Calculated properties

RuCoNi$_{2}$Si$_{8}$ (space group No. 166), +1.2% biaxial strain in the (11-20) plane by MACE-MPA-0 (machine-learned potential) → energy difference ΔE with respect to the unstrained lattice 2.374 meV/atom, direction-averaged in-plane stress σ$_{ip}$ (positive for tension) 2.269 GPa
molybdenum monocarbide (space group No. 63), on the lattice of MoB by GGA-PBEsol → electronic DOS in a window of about ±0.2 eV centered on the Fermi energy 0.497 states/eV per atom, Fermi-surface average of v$_{F}$ 5.239 10⁵ m/s
quartz (silica) (space group No. 154), +3% biaxial strain in the (0001) plane, other dimensions held by r²SCAN+D3(BJ)-ATM → ε$_{s}$ 4.4 [expt.: unstrained SiO2 (α-quartz, P3121): static permittivity 4.6 (single crystal)]
VReS4 (vanadium rhenium sulfide), two-dimensional (2D) nanosheet, at the lattice parameters of MoReS4 by GGA-PBEsol → VBM depth below vacuum 5.64 eV
SnGe$_{5}$Se$_{2}$Te$_{4}$ (space group No. 8), -2% uniaxial strain along [001] by GGA-PBE → calculated E$_{g}$ 0.41 eV
Li3Co3OF7 (space group Cm) by PBE+U → calculated lowest unoccupied minus highest occupied band energy on the Brillouin-zone sampling grid (can exceed the band gap, 0 if smaller than 0.1 eV) 2.77 eV
Si2GeSn (space group P-4m2), +0.8% uniaxial strain along [110] by GGA-PBE → lattice parameter along the a axis 4.133 Å, lattice constant c 5.836 Å, density ρ 4.122 g/cm^3, mean NN distance 2.501 Å, minimum distance from Sn to its nearest neighbors 2.593 Å, first-shell Sn bond distance (max.) 2.593 Å
Sn$_{3}$SSe$_{5}$ (space group No. 156) by PBE+D3(BJ) → hole eff. mass (directional harmonic avg.) 0.576 mₑ
cubic vanadium carbide, -2% biaxial strain in the (001) plane by rev-vdW-DF2 → mean atomic volume 8.6 Å^3/atom [expt.: unstrained VC (Fm-3m): volume 9.14 Å³/atom (diffraction)]
Ga$_{2}$Al$_{2}$N$_{3}$P (space group No. 6) by PET-OMat-S (machine-learned potential) (remark: without LO-TO splitting) → highest optical phonon frequency at Γ 718 cm^-1
GaBiO$_{4}$ (space group No. 152) by GGA-PBE → CBM effective mass 0.40 mₑ
Hf$_{2}$RuNi (space group No. 139) by GGA-PBE (remark: doubtful) → energy relative to the P4/mmm ordering 27.23 meV/atom
Pt$_{3}$Al (space group No. 221), -1.6% biaxial strain in the (001) plane by MEAM (force field) → mean atomic volume 14.3 Å^3/atom
Cs$_{2}$Sn$_{2}$Cl$_{3}$Br$_{3}$ (space group No. 99), -0.8% biaxial strain in the (110) plane by GGA-PBEsol (remark: doubtful) → energy difference ΔE with respect to the unstrained lattice 0.552 meV/atom
YTaO4 (space group P-4m2), at 1.5 GPa by GGA-PBEsol → lattice parameter along the a axis 3.548 Å, lattice constant c 5.300 Å, density ρ 8.312 g/cm^3, mean NN distance 2.096 Å, minimum distance from Ta to its nearest neighbors 2.024 Å, first-shell Ta bond distance (max.) 2.261 Å [expt.: YTaO4 (phase not stated) at ambient pressure: density 7.5 g/cm³ (Nb-activated phosphor)]
WSiC$_{2}$ (space group No. 156), -0.75% biaxial strain in the (0001) plane by MACE-MPA-0 (machine-learned potential) → energy difference ΔE with respect to the unstrained lattice 1.630 meV/atom, direction-averaged in-plane stress σ$_{ip}$ (positive for tension) -3.120 GPa
SrY (space group No. 65) by GGA-PBEsol → mean atomic volume 38.1 Å^3/atom
omega-titanium by r2SCAN meta-GGA → electronic DOS in a window of about ±0.2 eV centered on the Fermi energy 0.801 states/eV per atom, Fermi-surface average of v$_{F}$ 2.162 10⁵ m/s, arithmetic mean of the Voigt and Reuss shear moduli 71.36 GPa, polycrystalline Young's modulus (Hill) 178.9 GPa, elastic stiffness coefficient c$_{11}$ 213.9 GPa, elastic stiffness coefficient c$_{12}$ 85.30 GPa [expt.: shear modulus 60 GPa (polycrystal, resonant ultrasound), Young's modulus 152 GPa (polycrystal, resonant ultrasound), C11 178.9 GPa (300 K, measured polycrystal stiffness), C12 90.2 GPa (300 K, measured polycrystal stiffness)]
zirconia (space group No. 225), on the lattice of CeO2 by r²SCAN+rVV10 → elastic stiffness coefficient c$_{44}$ 17.23 GPa, Poisson's ratio (Voigt–Reuss–Hill average) 0.278 [expt.: unstrained ZrO2 (cubic, Fm-3m): C44 60 GPa (single crystal), Poisson's ratio 0.31 (298 K)]
Pt$_{2}$Ni$_{2}$GeSi$_{3}$ (space group No. 6), -1.6% biaxial strain in the (100) plane by GGA-PBEsol → electronic DOS in a window of about ±0.2 eV centered on the Fermi energy 0.324 states/eV per atom, direction-averaged in-plane stress σ$_{ip}$ (positive for tension) -4.641 GPa
CoNi2Si (space group Fm-3m) by GGA-PBEsol (remark: without LO-TO splitting) → highest optical phonon frequency at Γ 299 cm^-1
rock-salt ScAs (space group Fm-3m) by GGA-PBEsol → mean atomic volume 19.8 Å^3/atom [expt.: volume 20.39 Å³/atom (diffraction)]
alpha-cristobalite-like CO2 (space group P41212), -3.6% biaxial strain in the (001) plane, other dimensions held by r2SCAN meta-GGA → calculated min. direct gap 7.597 eV
Ca$_{2}$TiNiO$_{6}$ (space group No. 123) by GGA-PBEsol → mean atomic volume 10.6 Å^3/atom